Formula & Space group & System & experimental value & Method & Remark & Result \\
\hline
AlN & - & - & - & DFT (PBEsol) & - & directional harmonic mean hole mass ⟨1/m_h*⟩⁻¹ 0.679 m0 \\
Co6CuNi5 & No. 71 & - & - & DFT (r2SCAN) & - & magnetization M 1.22 μ_B/atom \\
Cu3Al3SiSe8 & P-4 & - & - & PET-MAD-S 1.6 (machine-learned potential) & without LO-TO splitting & ω_max(Γ) 423 1/cm \\
GaAlB2As4 & No. 1 & - & - & hybrid DFT (HSE06) & - & ΔH_f -0.10 eV/atom \\
NiO & No. 166 & +1.5% uniaxial strain along [1-100] & - & PBEsol+SOC & doubtful & conduction-band effective mass 0.92 m0 \\
C8H9NSe & No. 2 & at 0.5 GPa & - & AK13 & - & calculated lowest direct bandgap 2.449 eV \\
Fe13Ga3 & No. 38 & at 5 GPa & - & PBEsol+DMFT & - & largest long-lived d-shell local moment in the paramagnetic state 2.250 μB; max. instantaneous d moment 2.562 μB \\
AgInS2 & No. 156 & - & AgInS2 (R-3m): volume = 19.76 Å³/atom (diffraction) & PET-OMAD-S (machine-learned potential) & - & volume per atom 24.2 Å³/atom \\
Hg4SrAs2 & No. 166 & -2.4% uniaxial strain along [11-20] & - & hybrid DFT (HSE06) & - & calculated electronic band gap 0.00 eV \\
beta-PbO2 & P42/mnm & +3% biaxial strain in the (001) plane, other dimensions held & unstrained PbO2 (P42/mnm): refractive index = 2.3 (at 589 nm) & SCAN+rVV10 & - & R at 589 nm 20.80 %; refractive index n (λ = 589 nm) 2.454; extinction coefficient κ (λ = 589 nm) 0.681; refractive index n (λ = 193 nm) 1.778; extinction coefficient κ (λ = 193 nm) 0.765 \\
hawleyite (CdS) & - & +2.25% shear strain between [110] and [001] & unstrained CdS (P63mc): electron mass = 0.21 m_e (average weighted mass) & r2SCAN+D4 & - & conduction-band effective mass 0.15 m0 \\
Cr4Zn2CN & No. 164 & - & - & DFT (PBEsol) & - & bulk elastic modulus 192 GPa \\
CdSb2S4 & No. 166 & - & - & vdW-DF-C09 & - & directional harmonic mean hole mass ⟨1/m_h*⟩⁻¹ 1.429 m0 \\
BaY2Hg4 & Immm & - & - & DFT (r2SCAN) & - & ΔH_f -0.56 eV/atom \\
CrTe2 & No. 12 & - & - & rev-vdW-DF2 & - & mean bond length between the Cr site and its 6 nearest neighbours 2.684 angstrom \\
Cu2CrSiSe4 & Pmn21 & - & - & DFT (PBEsol) & - & N(E) within ~0.4 eV of E_F 0.388 states/eV per atom; DOS spin polarization near E_F 98.60 %; largest atomic spin magnetic moment 3.547 μB \\
Cd2ZnS2Te & No. 156 & - & - & DFT (LDA) & - & arithmetic mean of the Voigt and Reuss shear moduli 18.01 GPa; polycrystalline Young's modulus (Hill) 49.70 GPa; elastic stiffness coefficient c11 94.27 GPa; elastic stiffness coefficient c12 53.92 GPa; elastic stiffness coefficient c13 51.44 GPa; elastic stiffness coefficient c33 121.9 GPa \\
MgLa2MoO6 & No. 148 & - & - & PET-OMat-S (machine-learned potential) & - & volume per atom 13.0 Å³/atom \\
Zn4HfGeO8 & No. 12 & - & - & DFT (r2SCAN) & - & ΔH_f -2.13 eV/atom \\
InSbO4 & No. 65 & on the lattice of BiSbO4 & - & DFT (r2SCAN) & - & avg. NN distance r_NN 2.099 angstrom; mean bond length between the In site and its 6 nearest neighbours 2.271 angstrom \\
stannite Cu2HgGeS4 & - & +2% uniaxial strain along [100] & unstrained Cu2HgGeS4 (high-temperature orthorhombic, Pmn21): band gap = 1.6 eV & hybrid DFT (HSE06) & - & calculated electronic band gap 1.11 eV \\
Ta4W & I4/m & - & - & PET-OMat-S (machine-learned potential) & - & volume per atom 17.8 Å³/atom \\
MgTi3Ru4 & No. 166 & +1% biaxial strain in the (0001) plane & - & DFT (r2SCAN) & - & N(E) within ~0.2 eV of E_F 0.617 states/eV per atom; strain energy 2.498 meV atom⁻¹; mean in-plane stress (negative in compression) 2.898 GPa \\
Mo8Zn & I4/mmm & - & - & DFT (r2SCAN) & - & calculated electronic band gap 0.00 eV \\
VSi & No. 198 & - & - & WC & - & N(E) within ~0.2 eV of E_F 0.497 states/eV per atom \\
In2Si2O7 & C2/m & at 3 GPa & In2Si2O7 (C2/m) at ambient pressure: volume = 11.89 Å³/atom (300 K, diffraction) & PET-OMat-S (machine-learned potential) & - & volume per atom 12.2 Å³/atom \\
SnGeS4 & No. 112 & - & - & WC & - & calculated electronic band gap 1.13 eV \\
TiMnIrRu & P-43m & - & - & PET-OMat-S (machine-learned potential) & - & isotropic aggregate V_S 2.792 km s⁻¹; Θ_D (elastic) 382.1 K \\
IrRu4Ag & No. 156 & - & - & DFT (PBEsol) & - & ΔH_f 0.12 eV/atom \\
CrTiSiC3 & No. 156 & - & - & PET-OMat-S (machine-learned potential) & - & volume per atom 11.6 Å³/atom \\
CoAl2 & No. 225 & - & - & DFT (r2SCAN) & without LO-TO splitting & ω_max(Γ) 333 1/cm \\
MnFeGe2 & P4/mmm & - & - & PET-OMat-S (machine-learned potential) & - & elastic stiffness coefficient c44 38.62 GPa; Poisson's ratio ν_H in the Hill approximation 0.372; polycrystalline longitudinal sound velocity 5.309 km s⁻¹; isotropic aggregate V_S 2.400 km s⁻¹; Θ_D (elastic) 348.8 K \\